Crystal; Space group; Theory; Bulk modulus B [GPa]; experiment
hexagonal Zr2BeB3; P-6m2; DFT (r2SCAN); 209; -
Mo4SbAs3; Pm; DFT (r2SCAN); 167; -
VFeB; P-62m; DFT-PBE; 273; -
CsPd2F5; Imma; r2SCAN+rVV10; 45; -
hexagonal LiScTl; P6_3/mmc; DFT (r2SCAN); 53; -
NiF3; R-3; DFT (r2SCAN); 59; -
monoclinic W4Si8N16Se3; Pc; r2SCAN+rVV10; 77; -
TaWB2; P63/mmc; DFT (r2SCAN); 256; Ta0.5W0.5B (alloy, Cmcm): bulk modulus = 337 GPa (radial X-ray diffraction in a diamond-anvil cell)